Calculated properties

Measurements on unstrained Si3N4 (amorphous) find a band gap of 5.0 eV (298 K). Within HSE06@PBE, beta-trisilicon tetranitride (P63/m, no. 176) (biaxially strained by -2.4% in the (0001) plane, cell otherwise fixed) is found to have a calculated band gap of 5.57 eV.

YInAlN3 (I4mm, no. 107) was studied in PBE0, where its calculated band gap equals 2.55 eV.

Within WC, HfZr2TiN4 (P2/m) (+3.6% biaxial strain in the (001) plane) is found to have a calculated band gap of 0.00 eV.

Zn2ZrTiO6 (C2/m, no. 12) (under biaxial strain of -1% in the (001) plane) was studied in HSEsol, where its calculated band gap equals 3.81 eV.

CaZnO2 (P3m1, no. 156) was studied in HSE06@PBE, where its calculated band gap equals 3.12 eV.

In the lab, Zn3In2S6 (P3m1) shows a band gap of 2.8 eV (optical absorption). Zn3In2S6 (P3m1, no. 156) was studied in r2SCAN+D3(BJ), where its calculated band gap equals 0.36 eV.

Experimentally, BaTiO3 (Pm-3m) has a band gap of 3.41 eV (thermal gap from high-temperature equilibrium conductivity (above 600 C), conductivity minimum vs PO2). Within DFT (LDA), cubic barium metatitanate (Pm-3m, no. 221) is found to have a calculated band gap of 1.72 eV.

Within DFT-PBEsol, LiPb2O6I (Fm-3m, no. 225) (under biaxial strain of +3% in the (111) plane) is found to have a calculated band gap of 2.09 eV.

Within SCAN, GeSiCSn (Pmm2, no. 25) (8 GPa) is found to have a calculated band gap of 0.00 eV.

Within GLLB-SC, InSbSe2Te (R3m, no. 160) is found to have a calculated band gap of 0.61 eV.

Within DFT-r2SCAN, Co3NiSi4 (R3, no. 146) (uniaxial [0001] strain of +2.4%) is found to have a calculated band gap of 0.00 eV.

Sn3HfF10 (Pmmm) (at 9 GPa) was studied in DFT-PBE, where its calculated band gap equals 2.11 eV.

Experimentally, MgZn2O3 (alloy, P63mc) has a band gap of 3.99 eV (film, optical transmission). Within GW (G0W0@PBE), MgZn2O3 (P3m1) is found to have a calculated band gap of 2.50 eV.

Within DFT (LDA), K2AgAlCl6 (Fm-3m, no. 225) (under biaxial strain of +1.6% in the (001) plane) is found to have a calculated band gap of 1.61 eV.

InAlO3 (Imma, no. 74) was studied in GW (G0W0@PBE), where its calculated band gap equals 3.43 eV.

Within PBE0, HgCdSeTe (R3m, no. 160) is found to have a calculated band gap of 0.89 eV.

Within WC, CoPt2NiSi4 (Pm) (at 6 GPa) is found to have a calculated band gap of 0.00 eV.

TbAl4 (Imma, no. 74) (under biaxial strain of -3% in the (001) plane) was studied in DFT-PBEsol, where its calculated band gap equals 0.00 eV.

Within WC, Au2P3 (C2/m, no. 12) (uniaxial [001] strain of +4.5%) is found to have a calculated band gap of 0.00 eV.

Within DFT-PBE, alumotantite (aluminum orthotantalate) (biaxially strained by -3% in the (100) plane, cell otherwise fixed) (remark: doubtful: the k-points may have missed a band edge, or a crossing of bands) is found to have a calculated band gap of 3.48 eV.

In the lab, C (diamond, Fd-3m) shows a band gap of 5.4 eV (0 K). rhombohedral graphite (carbon) (R-3m, no. 166) (relaxed from C2/m) was studied in DFT (LDA), where its calculated band gap equals 0.00 eV.

copper(II) sulphide (CuS) (Pmmn, no. 59) was studied in r2SCAN+rVV10, where its calculated band gap equals 0.00 eV.

Within HSE06@PBE, Rb2CaH4 (I4/mmm) is found to have a calculated band gap of 4.46 eV.

Within PW91, Ge4SSe2Te (Pm, no. 6) (under biaxial strain of -0.5% in the (001) plane) is found to have a calculated band gap of 0.54 eV.